anti-CdCl2-type Y2C: theory against experiment

Lattice constant c. Calculations give 18.11 Å with PBE+D3, 18.16 Å with PBE0, 18.4 Å with r2SCANh, 18.34 Å with DFT-HSE06, 18.56 Å with RPBE, 18.36 Å with SCAN, 18.32 Å with r2SCAN+D4, 17.99 Å with HSE06+D3, 18.29 Å with revTPSS, 18.21 Å with DFT-PBEsol, 18.38 Å with DFT-PBE, 18.39 Å with DFT-r2SCAN, 18.27 Å with r2SCAN+D3 and 18.12 Å with DFT (LDA). Experiment gives 17.96 Å (anti-CdCl2 type) and 17.965 Å.

Lattice constant a. Calculations give 3.585 Å with rev-vdW-DF2, 3.611 Å with r2SCAN+D4, 3.625 Å with rVV10, 3.64 Å with RPBE, 3.524 Å with DFT (LDA), 3.604 Å with r2SCAN+D3, 3.6 Å with DFT-PBE, 3.565 Å with DFT-PBEsol, 3.609 Å with MS2, 3.657 Å with B3LYP, 3.611 Å with DFT-HSE06, 3.619 Å with r2SCANh, 3.631 Å with PBE0 and 3.619 Å with DFT-r2SCAN. Measurements give 3.625 Å (diffraction).

Band gap. Calculations give 0.00 eV with DFT-HSE06, 0.00 eV with SCAN, 0.00 eV with DFT (LDA), 0.00 eV with MS2, 0.00 eV with rVV10, 0.00 eV with DFT-PBE, 0.00 eV with optB86b-vdW, 0.00 eV with r2SCAN+D4, 0.00 eV with HSEsol, 0.00 eV with DFT-r2SCAN, 0.00 eV with revPBE+D3, 0.00 eV with PBE+D3, 0.00 eV with DFT-PBEsol and 0.00 eV with r2SCAN+SOC. In the lab it is 0 eV (metallic, no gap).